Calculated properties

compound  space group  experiment  theory  calculated Eg [eV]
SSeW  P-3m1  SSeW (P3m1): optical gap = 1.89 eV (film, 1 layer, 4 K, reflectance contrast and photoluminescence)  HSE  1.24
indium monoselenide  R3m  band gap = 1.29 eV (γ)  HSE06+D3(BJ)  1.05